Computed values

Experimentally, Ti2Fe3Si (alloy, P63/mmc) has a formation enthalpy of -335.4 kJ/mol (isoperibolic calorimetry). Calculations on Ti2Fe3Si in P63/mmc with DFT (r2SCAN) yield an E_f of -0.49 eV/atom. Calculations on monoclinic Cs2Li2PaS4 in C2/m with r²SCAN+rVV10 yield an E_f of -1.72 eV/atom. Calculations on trigonal RbV3Cl12 in P-3 with r²SCAN+U+rVV10 yield an E_f of -1.36 eV/atom. With r²SCAN+rVV10, we obtain for monoclinic Sc5Te6 in C2/m an E_f of -1.41 eV/atom. With DFT (r2SCAN), we obtain for La4C2N5 in C2/m an E_f of -1.17 eV/atom. Calculations on orthorhombic Sr2RhCu3 in Fmmm with DFT (r2SCAN) yield an E_f of -0.09 eV/atom. With DFT (r2SCAN), we obtain for tetragonal TiV5Mo2 in I4/mmm an E_f of -0.04 eV/atom. Calculations on MgTi4Pt5 in P4/mmm with DFT (r2SCAN) yield an E_f of -0.98 eV/atom.